r2SCAN run on YCo2GaC (Cmcm, #63) finished: V/N = 14 A^3/atom
r2SCAN run on AlB2-type calcium diboride finished: V/N = 12 A^3/atom
r2SCAN run on HfMoSi (Pnma) finished: V/N = 16 A^3/atom
r2SCAN+rVV10 run on Na2AgGdBr6 (C2) finished: V/N = 29 A^3/atom
r2SCAN run on MnCo2Ga3 (P4/mmm, #123), no spin finished: V/N = 12 A^3/atom
r2SCAN run on Ca11Fe2N10 (Cm, #8) finished: V/N = 17 A^3/atom
r2SCAN run on monoclinic Nb6C5 (C2/m) finished: V/N = 12 A^3/atom; vs expt.: volume 12.00 Å³/atom (diffraction)
r2SCAN+rVV10 run on Ca2GeO4 (Pbam) finished: V/N = 12 A^3/atom; vs expt.: Ca2GeO4 (Pnma): volume 14.46 Å³/atom (295 K, diffraction)
r2SCAN+U run on Cr7(PO4)6 (P-1, #2) finished: V/N = 11 A^3/atom
r2SCAN+rVV10 run on Th4Os2I3 (P-3m1, #164) finished: V/N = 32 A^3/atom
r2SCAN run on CaPdZn (Pnma, #62) finished: V/N = 20 A^3/atom
r2SCAN+rVV10 run on Bi4Sb2S9 (C2/c) finished: V/N = 28 A^3/atom
r2SCAN run on Ba2InAlO5 (P63/mmc) finished: V/N = 16 A^3/atom; vs expt.: volume 15.78 Å³/atom (diffraction)
r2SCAN run on Zr36C18O12N (C2/m, #12), no spin finished: V/N = 14 A^3/atom
r2SCAN run on Rh5Ir3 (P4/mmm, #123) finished: V/N = 14 A^3/atom
r2SCAN run on Re2C (P63/mmc) finished: V/N = 12 A^3/atom
HSE06+D3 run on CuHg2GaTe4 (I-42m) finished: V/N = 30 A^3/atom
r2SCAN run on HfNbC2 (R-3m, #166) finished: V/N = 12 A^3/atom
r2SCAN run on Pd3Al (Pm-3m, #221) finished: V/N = 15 A^3/atom
r2SCAN+rVV10 run on CrAl15Sb12As4 (R3m, #160) finished: V/N = 27 A^3/atom
r2SCAN run on AuSi29N40 (P1, #1) finished: V/N = 11 A^3/atom
r2SCAN+rVV10 run on Sr5Ge2Bi (I4/mcm, #140) finished: V/N = 34 A^3/atom
r2SCAN run on Hf7Ti16IrO48 (P1) finished: V/N = 11 A^3/atom
r2SCAN run on Ba4PtTi3O12 (R-3m, #166) finished: V/N = 14 A^3/atom
r2SCAN run on PdSb2O6 (P-31m) finished: V/N = 12 A^3/atom
HSE06 run on In18Mo2O30(SO6) (P-3, #147) finished: V/N = 12 A^3/atom
r2SCAN run on HfZr5N3 (Cmmm, #65) finished: V/N = 16 A^3/atom
HSE06 run on Zr3Te2S4 (P3m1, #156) finished: V/N = 28 A^3/atom
HSE06 run on BaGa2B2O7 (Cmcm) finished: V/N = 12 A^3/atom; vs expt.: volume 12.36 Å³/atom (diffraction)
r2SCAN+rVV10 run on Y3ThSb4 (Cmmm, #65) finished: V/N = 30 A^3/atom
r2SCAN run on vanadium monoboride (Fm-3m, #225) finished: V/N = 10 A^3/atom; vs expt.: VB (Cmcm): volume 9.16 Å³/atom (295 K, diffraction)
r2SCAN run on Sc3TlB (Pm-3m, #221) finished: V/N = 20 A^3/atom; vs expt.: volume 18.47 Å³/atom (diffraction)